Computed values

crystal, space group, system, theory, remark, maximum zone-center phonon frequency (no LO-TO splitting) [cm⁻¹], lab value
Hf2Zr3Ti3Si8, "Pmm2, orthorhombic", -, PET-MAD-S 1.6 (machine-learned potential), without LO-TO splitting, 380, -
lithium fluoride, -, -, GGA-PBEsol, without LO-TO splitting, 306, highest zone-centre phonon = 305.2 cm⁻¹
rock-salt CaO, Fm-3m, -, PET-OMat-S (machine-learned potential), without LO-TO splitting, 255, highest zone-centre phonon = 295 cm⁻¹ (infrared dielectric response)
antiperovskite Sc3InN, Pm-3m, -, GGA-PBE, without LO-TO splitting, 456, -
AgCu2Sb, "F-43m, cubic", -, PET-MAD-S 1.6 (machine-learned potential), without LO-TO splitting, 125, -
HgSnNAs, "P3m1, trigonal", -, GGA-PBE, without LO-TO splitting, 520, -
Hf2ZrNb3N6, P3m1, -, MACE-MPA-0 (machine-learned potential), without LO-TO splitting, 490, -
B2 AlCo, -, -, GGA-PBEsol, without LO-TO splitting, 341, -
Al4As3Sb, R3m, -, GFN1-xTB (tight binding), without LO-TO splitting, 404, -
zinc blende cadmium(II) sulfide, -, -, GGA-PBE, without LO-TO splitting, 218, "CdS (F-43m): highest zone-centre phonon = 246 cm⁻¹ (film, 4.1 nm, 100 K, in situ resonant Raman)"
cubic strontium zirconium oxide, -, at a pressure of 1.5 GPa, GGA-PBEsol, without LO-TO splitting, 583, -
SnGeSSe, "R3m, rhombohedral", -, DFT-LDA, without LO-TO splitting, 213, -
HfZrO4, Cmmm, -1.6% uniaxial strain along [001], GGA-PBEsol, without LO-TO splitting, 787, -
In3GaAs3Sb, Amm2, -, MACE-MPA-0 (machine-learned potential), without LO-TO splitting, 207, -
GeSi3, "P-4m2, tetragonal", "(100) biaxial strain, ε = +3%", DFT-LDA, without LO-TO splitting, 481, "Si0.75Ge0.25 (diamond-type random alloy, Fd-3m): highest zone-centre phonon = 502 cm⁻¹ (film, 300 K, Raman scattering)"
PbSnSTe, "R3m, rhombohedral", -, GGA-PBE, without LO-TO splitting, 160, -
Fe6PtNi, P4/mmm, -, EAM (force field), doubtful: it relaxed to a cell whose proportions differ from the given one's by over 8%; without LO-TO splitting, 321, -
MgZnO2, P4/mmm, +3% biaxial strain in the (001) plane, PET-OMat-S+D3(BJ) (machine-learned potential), without LO-TO splitting, 552, -
HfRh3, Pm-3m, at 5 GPa, GGA-PBEsol, without LO-TO splitting, 223, -
HfSTe, -, 2D form, WC, without LO-TO splitting, 295, -
HfW2GeO8, "P4/mmm, tetragonal", -, SevenNet-l3i5 (machine-learned potential), without LO-TO splitting, 651, -
Ge5Si3, "P3m1, trigonal", -, GGA-PBEsol, without LO-TO splitting, 473, -
LiRh, P-6m2, -, PBE+rVV10L, without LO-TO splitting, 432, -
Cd2SeTe, R3m, -3% biaxial strain in the (0001) plane, vdW-DF2, without LO-TO splitting, 162, -